LaTe3 (Cmcm): calculated and measured properties

Debye temperature: experiment: 180 K (from the low-temperature heat capacity, on a single crystal); 180.4 K (single crystal, calorimetric, relaxation calorimetry) | calculated: optB86b-vdW 183 K; HSE06+D3 225 K; GGA-PBEsol 171 K; GGA-PBE 85.8 K; PBE+D3 193 K; vdW-DF-cx 190 K; LDA 184 K; revPBE+D3 208 K; r2SCAN+D3 186 K; rev-vdW-DF2 182 K; rVV10 171 K; AM05 80.1 K; r²SCAN 155 K; PBE0 164 K
Band gap: experiment: 0 eV (a metal, no gap) | calculated: GGA-PBE 0.00 eV; r2SCAN+D4 0.00 eV; r2SCAN+rVV10 0.00 eV; LAK 0.00 eV; vdW-DF3-opt2 0.00 eV; PBE+D3(BJ) 0.00 eV; HSE 0.00 eV; LDA (VWN) 0.00 eV; LDA 0.00 eV; PBE+D4 0.00 eV; vdW-DF-cx 0.00 eV; PBEsol+D3(BJ) 0.00 eV; r²SCAN 0.00 eV; optB86b-vdW 0.00 eV
Density: experiment: 6.88 g/cm³ (orthorhombic (pseudotetragonal)) | calculated: vdW-DF3-opt2 6.79 g/cm³; optB86b-vdW 6.76 g/cm³; vdW-DF-cx 6.9 g/cm³; rev-vdW-DF2 6.74 g/cm³; r2SCAN+rVV10 6.7 g/cm³; r2SCAN+D4 6.64 g/cm³; r²SCAN 6.49 g/cm³; PBE+D3(BJ) 6.957 g/cm³